α-NbO2: theory against experiment

### Electronic dielectric constant
| source | value | notes |
|---|---|---|
| BLYP | 12.1 | calculated |
| r2SCAN with independent particles and HSE06's gap, on the r2SCAN structure | 8.36 | calculated |
| r2SCAN with independent particles and r2SCAN's gap, on the r2SCAN structure | 10.5 | calculated |
| r2SCAN shifted to the HSE06 gap | 8.37 | calculated |
| revPBE | 11.9 | calculated |
| r2SCAN, on the r2SCAN+D4 structure | 9.83 | calculated |
| r2SCAN0 | 6.29 | calculated |
| PBE0 | 6.68 | calculated |
| DFT (LDA) | 15.6 | calculated |
| DFT-PBEsol | 14.5 | calculated |
| r2SCAN, on the r2SCAN+rVV10 structure | 9.88 | calculated |
| DFT (r2SCAN) | 9.74 | calculated |
| RPBE | 11.6 | calculated |
| DFT-PBE | 12.8 | calculated |
| experiment | 7.2 | low-temperature phase (distorted rutile), in the basal plane, 298 K, IR reflectance oscillator fit |
| experiment | 7.4 | low-temperature tetragonal, along c, 298 K, IR reflectance oscillator fit |

### Electron mass
| source | value | notes |
|---|---|---|
| optPBE-vdW | 3.438 m_e | calculated |
| DFT (r2SCAN) | 3 m_e | calculated |
| WC | 3.489 m_e | calculated |
| r2SCAN+D3(BJ) | 4.985 m_e | calculated |
| experiment | 13 m_e | - |

### C66
| source | value | notes |
|---|---|---|
| B3LYP | 63.9 GPa | calculated |
| DFT-PBEsol | 51 GPa | calculated |
| DFT (LDA) | 49.3 GPa | calculated |
| revPBE+D3 | 43.1 GPa | calculated |
| RPBE | 56.9 GPa | calculated |
| revTPSS | 48.3 GPa | calculated |
| BEEF-vdW | 55.1 GPa | calculated |
| vdW-DF2 | 53.1 GPa | calculated |
| PBE0 | 61.7 GPa | calculated |
| revPBE | 56.4 GPa | calculated |
| DFT (r2SCAN) | 55.8 GPa | calculated |
| DFT-PBE | 54.6 GPa | calculated |
| LAK | 56.6 GPa | calculated |
| hybrid DFT (HSE06) | 61.6 GPa | calculated |
| experiment | 57 GPa | low-temperature phase (distorted rutile), single crystal, low temperature |

### Density
| source | value | notes |
|---|---|---|
| r2SCAN+rVV10 | 5.92 g/cm³ | calculated |
| hybrid DFT (HSE06) | 5.94 g/cm³ | calculated |
| r2SCANh | 5.92 g/cm³ | calculated |
| DFT (r2SCAN) | 5.88 g/cm³ | calculated |
| experiment | 5.9 g/cm³ | tetragonal, theoretical density |
| experiment | 5980 kg/m³, or 5.98 g/cm³ | - |
| experiment | 5.951 g/cm³ | tetragonal, 298 K, X-ray density |

### C44
| source | value | notes |
|---|---|---|
| BLYP | 85.8 GPa | calculated |
| r2SCAN+D3 | 91.4 GPa | calculated |
| DFT (r2SCAN) | 91.8 GPa | calculated |
| r2SCAN0 | 100 GPa | calculated |
| HSEsol | 95 GPa | calculated |
| r2SCANh | 95 GPa | calculated |
| MACE-MPA-0 (machine-learned potential) | 70.87 GPa | calculated |
| DFT-PBE | 84 GPa | calculated |
| DFT-PBEsol | 84.5 GPa | calculated |
| hybrid DFT (HSE06) | 95.34 GPa | calculated |
| DFT (LDA) | 87 GPa | calculated |
| PBE0 | 95.7 GPa | calculated |
| HISS | 102.4 GPa | calculated |
| revTPSS | 82.4 GPa | calculated |
| experiment | 94 GPa | 295 K, ultrasonic velocities |

### Lattice constant c
| source | value | notes |
|---|---|---|
| PBE0 | 5.938 Å | calculated |
| r2SCAN+rVV10 | 5.984 Å | calculated |
| DFT-PBE | 6.044 Å | calculated |
| DFT-PBEsol | 5.993 Å | calculated |
| hybrid DFT (HSE06) | 5.938 Å | calculated |
| LAK | 6.052 Å | calculated |
| revPBE | 6.066 Å | calculated |
| B3LYP | 6.003 Å | calculated |
| PBE+D3 | 6.018 Å | calculated |
| DFT (LDA) | 5.965 Å | calculated |
| rVV10 | 6.095 Å | calculated |
| MS2 | 5.993 Å | calculated |
| DFT (r2SCAN) | 5.99 Å | calculated |
| BEEF-vdW | 6.066 Å | calculated |
| experiment | 5.982 Å | low-temperature tetragonal |
| experiment | 5.99 Å | powder neutron diffraction |

### Debye temperature
| source | value | notes |
|---|---|---|
| revTPSS | 545 K | calculated |
| hybrid DFT (HSE06) | 602.6 K | calculated |
| PBE+D3 | 548 K | calculated |
| HISS | 639.5 K | calculated |
| r2SCAN0 | 624 K | calculated |
| HSE06+D3 | 603 K | calculated |
| DFT (r2SCAN) | 578 K | calculated |
| DFT-PBEsol | 548 K | calculated |
| HSEsol | 606 K | calculated |
| revPBE | 538 K | calculated |
| PBE0 | 605 K | calculated |
| PET-OMat-S (machine-learned potential) | 583.3 K | calculated |
| DFT (LDA) | 545 K | calculated |
| DFT-PBE | 548 K | calculated |
| experiment | 596 K | low-temperature phase (distorted rutile), from elastic constants |
| experiment | 597.1 K | tetragonal, 298 K, from elastic constants, Hill average from single-crystal constants, ultrasonic pulse |

### Longitudinal speed of sound
| source | value | notes |
|---|---|---|
| DFT-PBE | 7.45 km/s | calculated |
| DFT (LDA) | 7.53 km/s | calculated |
| HISS | 8.306 km/s | calculated |
| BLYP | 7.4 km/s | calculated |
| DFT-PBEsol | 7.53 km/s | calculated |
| vdW-DF2 | 7.45 km/s | calculated |
| r2SCAN+D4 | 7.83 km/s | calculated |
| RPBE | 7.18 km/s | calculated |
| PBE+D3 | 7.52 km/s | calculated |
| DFT (r2SCAN) | 7.81 km/s | calculated |
| revTPSS | 7.55 km/s | calculated |
| revPBE+D3 | 7.46 km/s | calculated |
| hybrid DFT (HSE06) | 7.95 km/s | calculated |
| PET-OMat-S (machine-learned potential) | 7.777 km/s | calculated |
| experiment | 7.877 km/s | tetragonal, 298 K, Hill average from single-crystal constants, ultrasonic pulse |
| experiment | 7.832 km/s | tetragonal, 296 K, Hill average from single-crystal constants, ultrasonic pulse |

### Transverse speed of sound
| source | value | notes |
|---|---|---|
| DFT-PBE | 3.77 km/s | calculated |
| DFT (r2SCAN) | 3.94 km/s | calculated |
| vdW-DF2 | 3.85 km/s | calculated |
| BLYP | 3.82 km/s | calculated |
| BEEF-vdW | 3.77 km/s | calculated |
| revPBE | 3.72 km/s | calculated |
| SevenNet-l3i5 (machine-learned potential) | 3.372 km/s | calculated |
| LAK | 3.96 km/s | calculated |
| hybrid DFT (HSE06) | 4.094 km/s | calculated |
| DFT-PBEsol | 3.74 km/s | calculated |
| MACE-MPA-0 (machine-learned potential) | 3.476 km/s | calculated |
| DFT (LDA) | 3.68 km/s | calculated |
| PET-OMat-S (machine-learned potential) | 4.037 km/s | calculated |
| revTPSS | 3.74 km/s | calculated |
| experiment | 4.069 km/s | tetragonal, 298 K, Hill average from single-crystal constants, ultrasonic pulse |
| experiment | 4.041 km/s | tetragonal, 296 K, Hill average from single-crystal constants, ultrasonic pulse |

### Formation energy
| source | value | notes |
|---|---|---|
| r2SCAN0 | -2.848 eV/atom | calculated |
| revPBE | -2.37 eV/atom | calculated |
| PBE0 | -2.674 eV/atom | calculated |
| r2SCANh | -2.81 eV/atom | calculated |
| rVV10 | -2.754 eV/atom | calculated |
| vdW-DF-cx | -2.652 eV/atom | calculated |
| vdW-DF3-opt2 | -2.748 eV/atom | calculated |
| hybrid DFT (HSE06) | -2.649 eV/atom | calculated |
| DFT-PBEsol | -2.615 eV/atom | calculated |
| DFT (LDA) | -2.896 eV/atom | calculated |
| DFT (r2SCAN) | -2.789 eV/atom | calculated |
| DFT-PBE | -2.536 eV/atom | calculated |
| optB88-vdW | -2.817 eV/atom | calculated |
| optB86b-vdW | -2.719 eV/atom | calculated |
| experiment | -194 kcal/mol, or -2.8 eV/atom | formation enthalpy, 298 K |
| experiment | -799.3 kJ/mol, or -2.761 eV/atom | formation enthalpy, 298 K |